DFT results

At the GGA-PBE level, α-Ga2O3 (R-3c, no. 167) shows a compression modulus of 200 GPa. Experiment gives it a bulk modulus of 220 GPa (powder, synchrotron X-ray diffraction in a diamond-anvil cell).
According to MACE-MPA-0 (machine-learned potential), CoRuCu2Al8 (I4/mmm) has a compression modulus of 114 GPa.
According to MACE-MPA-0 (machine-learned potential), CsCl-type HgLi has a compression modulus of 29 GPa.
According to GGA-PBEsol, the silver gallium telluride AgGaTe2 (I-42d, no. 122) has a compression modulus of 49 GPa. In the lab, it shows a bulk modulus of 35.7 GPa (chalcopyrite).
At the DFT-LDA level, TaNbAsP (Imm2) shows a compression modulus of 206 GPa.
According to PET-OMAD-S (machine-learned potential), ordered Ta0.75Nb0.25C (Pm-3m, no. 221) has a compression modulus of 299 GPa.
At the PET-OMat-S (machine-learned potential) level, AlGaIn2As3P (Pmm2, no. 25) shows a compression modulus of 58 GPa.
According to PET-MAD-S 1.6 (machine-learned potential), In4AsN2Sb (Pmm2, no. 25) has a compression modulus of 79 GPa.
At the PET-OMat-S (machine-learned potential) level, Fe2Co5 (C2/m) shows a compression modulus of 175 GPa.
At the r²SCAN level, ordered AuBr0.5Cl0.5 (I4_1md, no. 109) shows a compression modulus of 16 GPa.
According to SevenNet-0 (machine-learned potential), ordered Ge2.5Si0.5N4 (I-4, no. 82) has a compression modulus of 187 GPa.
At the DFT-LDA level, the cadmium magnesium zinc telluride Cd3MgZn2Te6 (P31m, no. 157) shows a compression modulus of 46 GPa.
According to PET-OMat-S (machine-learned potential), the yttrium scandium nitride YSc2N3 (C2/m, no. 12) has a compression modulus of 173 GPa.
According to GGA-PBE, cubic TiSrO3 (Pm-3m, no. 221) has a compression modulus of 170 GPa. As measured, it has a bulk modulus of 176 GPa (tausonite, powder, isothermal, static compression).
According to DFT-LDA, Bi2SeSI2 (Pmc2_1, no. 26) has a compression modulus of 26 GPa.
At the PET-MAD-S 1.6 (machine-learned potential) level, AgCuSn (I4/mmm) shows a compression modulus of 78 GPa.
At the PET-MAD-S 1.6+D3(BJ) (machine-learned potential) level, ordered Mg0.5Cd0.5I2 (P2_1/m, no. 11) shows a compression modulus of 12 GPa.
At the DFT-LDA level, PbSn3SeS3 (P4/mmm, no. 123) shows a compression modulus of 65 GPa.
According to Stillinger-Weber (force field), CdZn2TeSe2 (P3m1) has a compression modulus of 66 GPa.
According to GGA-PBEsol, PbCdSnTe3 (P3m1) has a compression modulus of 49 GPa.
At the PET-OMat-S (machine-learned potential) level, intermetallic PtCuAl2 (P4/mmm, no. 123) shows a compression modulus of 151 GPa.
According to MACE-MPA-0 (machine-learned potential), Mg2SiGeO6 (Cm) has a compression modulus of 119 GPa.
According to r²SCAN, hcp Mg (P6_3/mmc, no. 194) has a compression modulus of 40 GPa. As measured, it has a bulk modulus of 35.6 GPa (isothermal).
At the SevenNet-l3i5 (machine-learned potential) level, intermetallic LaZnPt4 (Cmmm, no. 65) shows a compression modulus of 147 GPa.
According to GGA-PBE, ordered AlSb0.5As0.5 (Pmc2_1, no. 26) has a compression modulus of 57 GPa.
According to SevenNet-0 (machine-learned potential), intermetallic Fe5Ni (Cmmm, no. 65) has a compression modulus of 82 GPa.
At the PET-MAD-S 1.6 (machine-learned potential) level, Bi2Sb2Se3Te3 (Cm, no. 8) shows a compression modulus of 18 GPa.
At the r²SCAN level, CaSr2AsBr3 (P4/mmm, no. 123) shows a compression modulus of 34 GPa.
According to GGA-PBEsol, the indium aluminum gallium oxide In2AlGaO6 (R3, no. 146) has a compression modulus of 195 GPa.
According to EAM (force field), CoPtNi (P3m1) has a compression modulus of 187 GPa.
At the PET-OMat-S (machine-learned potential) level, intermetallic Co3Cu (P-6m2, no. 187) shows a compression modulus of 172 GPa.
At the PET-OMat-S (machine-learned potential) level, ordered MnSb0.25As0.75 (P-6m2, no. 187) shows a compression modulus of 51 GPa.